Computed values

Within rVV10, NbPt2S6Se2Ta (Cm) (ε_biax = -3% in the (001) plane) (remark: without LO-TO splitting) is found to have a highest-frequency Γ mode without LO–TO splitting of 387 cm-1.
Within PBEsol, intermetallic CaMgAu2 (P4/mmm) (remark: doubtful: it relaxed to a cell whose proportions differ from the given one's by over 8%) is found to have a V/N of 20 Å3/atom.
intermetallic La2AuAl7 (P-4m2) was studied in MACE-MPA-0 (machine-learned potential), where its VRH shear modulus G equals 34.01 GPa, its VRH-averaged elastic modulus E equals 89.70 GPa, its elastic stiffness coefficient c11 equals 126.2 GPa, its elastic stiffness coefficient c12 equals 44.46 GPa, its elastic stiffness coefficient c13 equals 67.66 GPa and its elastic stiffness coefficient c33 equals 137.7 GPa.
Within HSE06, HfLuO6Sb (P312) is found to have a calculated minimum direct energy gap of 4.983 eV.
Within PET-OMAD-S (machine-learned potential), ZrAg5 (P-62m) is found to have an E_f of 0.0 eV atom⁻¹.
cubic MnZrF6 (Fm-3m) (+1% biaxial strain in the (001) plane) was studied in HSE06, where its calculated band gap equals 5.8 eV.
Within PBEsol, intermetallic LaRhIn2 (Cmcm) is found to have a cell length a of 4.493 Å, a b of 10.05 Å, a c-axis lattice parameter of 7.959 Å, a D_calc of 8.712 g/cc and a mean NN distance of 2.739 Å. When it is measured, a = 4.482, b = 10.257, c = 7.951 Å (diffraction, on the paper's own axes).
As3Nb3PSb2Ta3 (C2) (under 4 GPa pressure) was studied in PET-MAD-S 1.6 (machine-learned potential) (remark: without LO-TO splitting), where its highest-frequency Γ mode without LO–TO splitting equals 357 cm-1.